| Compound | Symmetry | Case | experiment | Theory | Remark | Result |
|---|---|---|---|---|---|---|
| Nb$_{4}$Pt$_{5}$Ge$_{5}$ | P1 | neutral oxygen interstitial defect (O$_{\mathrm{i}}$), 28 atoms per supercell | - | r2SCAN+rVV10 | - | computed widest gap near the Fermi level 0.521 eV; computed gap between filled and empty levels 0.521 eV |
| Nb3W2Mo4 | P-3m1 | V substituting for Mo (next to 4 Nb and 4 W), 1 in 16 | - | DFT-HSE06 | - | substitution energy 0.14 eV |
| Pt2Ni3 | I4/mmm | (101) surface, 7.9 Å film | - | CHGNet 0.3.0 (machine-learned potential) | - | surface energy 1.60 J/m2 |
| La2NiGeO6 | C2/m | neutral La vacancy, 30-atom cell | - | DFT-r2SCAN | not the ground state | computed gap between filled and empty levels 0.000 eV |
| AgAlSiSe$_{4}$ | I$\bar{4}$ | - | - | DFT-PBEsol | - | volume 23.7 Å³/atom |
| NiAgCu2Al6 | Cm | neutral Al vacancy (site 5 of 6), 30-atom cell | - | DFT (LDA) | - | density of states within about 0.4 eV of the Fermi level 0.230 states/eV per atom |
| BeZn$_{4}$Se$_{3}$Te$_{2}$ | Imm2 | - | - | DFT (LDA) | - | mean electron effective mass 0.10 m_e |
| CrPS$_{3}$Te | C2/m | - | - | PBEsol+DMFT | - | largest lasting moment of a d shell in the paramagnet 3.181 μB; largest instantaneous moment of a d shell 3.394 μB |
| Bi$_{3}$Se$_{3}$O | P6$_{3}$/m | - | - | DFT-PBEsol | - | shear modulus (Hill average) 9.97 GPa; Young's modulus (Hill average) 27.93 GPa; elastic constant C11 72.38 GPa; elastic constant C12 33.33 GPa; elastic constant C13 21.49 GPa; elastic constant C33 131.1 GPa |
| TiSnPt$_{2}$S$_{8}$ | P3m1 | neutral native tin interstitial (Sn$_{\mathrm{i}}$), 36 atoms per supercell | - | DFT-HSE06 | - | computed gap between filled and empty levels 0.000 eV |
| CoMnS$_{3}$ | P2$_{1}$/m | (010) surface, 6.5-Å-thick slab | - | DFT (LDA) | doubtful | density of states within about 0.2 eV of the Fermi level 0.785 states/eV per atom; spin polarisation near the Fermi level -0.75 %; largest spin moment on one atom 1.433 μB |
| Sr2Ca2In2N | I41/amd | (110) surface, 9.1 Å film | - | vdW-DF2 | - | density of states within about 0.2 eV of the Fermi level 0.498 states/eV per atom |
| Sc$_{2}$GeS | R$\bar{3}$m | - | - | DFT-r2SCAN | - | density of states within about 0.4 eV of the Fermi level 0.259 states/eV per atom |
| GdHg | - | slab cut parallel to the (110) plane, thickness of about 13 Å, with substitution of the outermost Gd by La | - | DFT-PBEsol | - | mean distance to the nearest neighbour 3.181 Å; height between the outermost atoms 10.81 Å; distance from a replaced site to the nearest atom of the rest of the film 3.209 Å |
| Sb$_{2}$AsS$_{2}$ | C2/m | 2D sheet, N = 2 layers | - | r2SCAN+D3(BJ) | - | computed band gap 0.95 eV |
| MoFe4 | I4/m | (110) surface, 18.0 Å film | - | MS-B86bl | doubtful: it includes the strain energy of another functional's geometry | surface energy 2.85 J/m2 |
| BiNO$_{4}$ | Aem2 | 2D sheet, N = 2 layers | - | rVV10 | - | electron affinity 5.52 eV |
| Cu$_{2}$SnS$_{2}$Se | Cmc2$_{1}$ | (110) surface, 5.8-Å-thick slab | - | DFT-r2SCAN | - | mean distance to the nearest neighbour 2.296 Å; distance between the film's outermost nuclei 4.217 Å; shortest distance between two atoms 2.235 Å |
| Mo$_{2}$VSnS$_{8}$ | P3m1 | neutral vacant molybdenum site (Va$_{\mathrm{Mo}}$) (site 1 of 2), 36 atoms per supercell | - | DFT-HSE06 | - | density of states within about 0.4 eV of the Fermi level 0.072 states/eV per atom; spin polarisation near the Fermi level 24.42 %; net spin moment of the cell 3.068 μB; largest spin moment on one atom 1.167 μB |
| α-Cu$_{3}$V$_{2}$O$_{8}$ | P$\bar{1}$ | manganese at the copper position (Mn$_{\mathrm{Cu}}$) (4-fold site), substituted fraction x = 1/6 | undoped Cu3V2O8 (P-1): band gap = 2.18 eV (powder, diffuse reflectance) | HSE12s | - | computed widest gap near the Fermi level 2.781 eV; computed gap between filled and empty levels 1.078 eV; net spin moment of the cell 10 μB; largest spin moment on one atom 4.005 μB |
| Mg$_{3}$Pt$_{7}$ | - | slab cut parallel to the (100) plane, t$_{film}$ ≈ 14 Å, surface ∥ parent {110}_cubic, outermost Mg → In | - | MS1 | - | work function 4.50 eV |
| Pd$_{8}$In | I4/mmm | - | - | DFT-HSE06 | - | density of states within about 0.4 eV of the Fermi level 0.759 states/eV per atom |
| Hf$_{3}$PtS$_{8}$ | P2/m | 2D sheet, 1 ML | - | rVV10 | - | electron affinity 5.22 eV |
| MoSi2-type Ti2Pd | I4/mmm | (101) surface, 5.9 Å film | - | DFT-HSE06 | doubtful: it includes the strain energy of another functional's geometry | surface energy 2.22 J/m2 |